Q: What does PBEsol give for the trigonal Al1 Ga1 In1 N3 (11-20) surface in P3m1 (9.1 Å film)?
A: The theoretical band gap is 0.0 eV.

Task: estimate the PBE result for hexagonal ZrO.
Answer: lattice parameter a 5.313 Å, c-axis length 3.201 Å, volumetric mass density 6.827 g/cc, average nearest-neighbour interatomic distance 2.193 Å and mean interatomic distance between zirconium and its 3 nearest neighbouring atoms 2.233 Å

Task: estimate the PBEsol result for orthorhombic C2 Hf1 N2 Zr3 in Cmmm (remark: doubtful: it includes the strain energy of another functional's geometry).
Answer: E_form -1.5 eV per atom

Task: estimate the PBEsol result for the (110) surface of Fe4CoPt5 in P4/mmm (7.6 Å film).
Answer: electronic density of states near the Fermi level (within about 0.2 eV) 1.083 states/eV per atom, spin polarisation near the Fermi level -51.95 % and largest single-site spin moment (m_max) 3.091 μB

Q: What does PBE give for a neutral Cu vacancy in CuZn2InSe4 in I-42m (32-atom cell, from the pure elements) (remark: doubtful: it includes the strain energy of another functional's geometry)?
A: The formation enthalpy is 0.1 eV.

Q: What does r2SCAN give for a neutral missing Ge atom (next to 1 C) in hexagonal C1 Ge3 in P6₃mc (32-atom cell)?
A: The max. displacement of host atoms is 0.478 Å.

Q: What does LDA give for the cubic K2 S1 (111) surface in Fm-3m (4.2 Å film)?
A: The average nearest-neighbour interatomic distance is 3.109 Å, the film thickness (nucleus to nucleus) is 2.092 Å and the min. internuclear distance is 3.109 Å.

Task: estimate the LDA result for a two-dimensional crystal of Al1 Cl3.
Answer: electron affinity 2.7 eV

Q: What does PET-OMAD-S (machine-learned potential) give for the wurtzite MgTe (10-10) surface (12.0 Å film)?
A: The specific surface energy is 0.3 J m-2.

Q: What does PBE give for a neutral missing Ta atom (next to 3 C and 3 N) in trigonal C1 N3 Nb2 Ta2 in P3m1 (32-atom cell)?
A: The electronic density of states near the Fermi level (within about 0.4 eV) is 0.289 states/eV per atom.

Q: What does PBE+D3(BJ) give for rhombohedral MoS₂?
A: The direction-averaged hole mass mh (harmonic mean) is 0.687 m_0.
In the lab, MoS2 (2H, P63/mmc) shows a hole mass of 0.8 m_e (in the basal plane, 20 K, ARPES).

Q: What does r2SCAN give for monoclinic Cd3 Mg1 O4 in Pm?
A: The E_form is -1.6 eV per atom.